According to B3PW91, tetragonal Cs2Mg2PBi in P4mm has a computed minimum direct band gap of 1.830 eV. At the PBEsol0 level, rhombohedral In3Al2P2As3 in R3m (on the lattice of In3Ga2P2As3) shows a computed minimum direct band gap of 2.121 eV. At the r2SCANh level, hexagonal Ga3NP2 in P6_3mc (on the lattice of Al3NP2) shows a computed minimum direct band gap of 0.202 eV. According to HSE06 hybrid DFT, rhombohedral AgInSeTe in R3m (remark: doubtful) has a computed minimum direct band gap of 0.268 eV. According to WC, rhombohedral TlAsSe2 in R3m (on the lattice of TlAsTe2) has a computed minimum direct band gap of 0.877 eV. According to HSE06 hybrid DFT, orthorhombic BaZn2O3 in Immm (on the lattice of SrZn2O3) has a computed minimum direct band gap of 3.798 eV. According to GW (G₀W₀@r2SCAN), SrGaH5 in P21 (on the lattice of BaGaH5) has a computed minimum direct band gap of 5.505 eV. According to HSE06 hybrid DFT, CsRb2Br3 in P-3m1 (on the lattice of CsRb2Cl3) has a computed minimum direct band gap of 5.772 eV. At the PBE0 level, tetragonal ZnSnN2 in I-42d (on the lattice of ZnTiN2) shows a computed minimum direct band gap of 2.203 eV. According to MN15-L, cubic MgO2 in Pa-3 (+1.5% uniaxial strain along [001]) has a computed minimum direct band gap of 5.660 eV. In experiments on MgO2 (Pa-3), the optical gap is 4.41 eV (nanostructure, UV-Vis absorption). According to DFT-LDA, Mg3ZnO4 in I-42m has a computed minimum direct band gap of 2.868 eV. At the HSE06 hybrid DFT level, orthorhombic Ga3AlP3Sb in Amm2 shows a computed minimum direct band gap of 1.153 eV, a directional harmonic mean hole mass ⟨1/mh*⟩⁻¹ of 0.191 m₀, a polycrystalline shear modulus in the Voigt-Reuss-Hill approximation of 48.30 GPa, a modulus of elasticity (Hill average) of 120.0 GPa, a Hill-averaged Poisson ratio of 0.242 and an empirically predicted hardness HV of 7.293 GPa. According to r2SCAN meta-GGA, trigonal SrSc2ZrO6 in P-3m1 has a computed minimum direct band gap of 3.693 eV. According to DD-RSH-CAM+SOC, cubic Mg6GeO8 in Fm-3m has a computed minimum direct band gap of 8.406 eV. According to SCAN, tetragonal ordered CdSe0.5Te0.5 in P-4m2 has a computed minimum direct band gap of 0.801 eV. At the HSE06 hybrid DFT level, rhombohedral CdZn4Se4Te in R3m (at 2 GPa) shows a computed minimum direct band gap of 0.715 eV. At the HSE06 hybrid DFT level, orthorhombic B5N3PAs in Imm2 (+3% biaxial strain in the (100) plane) shows a computed minimum direct band gap of 1.175 eV. At the HSE06 hybrid DFT level, cubic Sr2AuSb in Fm-3m shows a computed minimum direct band gap of 0.969 eV. At the DFT-LDA level, wolframite InTaO4 shows a computed minimum direct band gap of 3.783 eV. At the evGW0@PBEsol level, orthorhombic ordered PbSe0.75Te0.25 in Imm2 shows a computed minimum direct band gap of 1.399 eV. At the BLYP+D3 level, cubic Ca2Sn in Fm-3m (+2% uniaxial strain along [001]) shows a computed minimum direct band gap of 1.208 eV. In the lab, unstrained Ca2Sn (Pnma) shows a band gap of 0.9 eV (298 K, from conductivity slope or optical absorption edge, not stated which). At the HSE06+D3 level, GaAsSe4 in P-42c shows a computed minimum direct band gap of 2.127 eV. At the optPBE-vdW level, rhombohedral Sr4OSe3 in R-3m shows a computed minimum direct band gap of 2.557 eV. At the rVV10 level, rhombohedral BiAlSb2S6 in R3m shows a computed minimum direct band gap of 0.662 eV.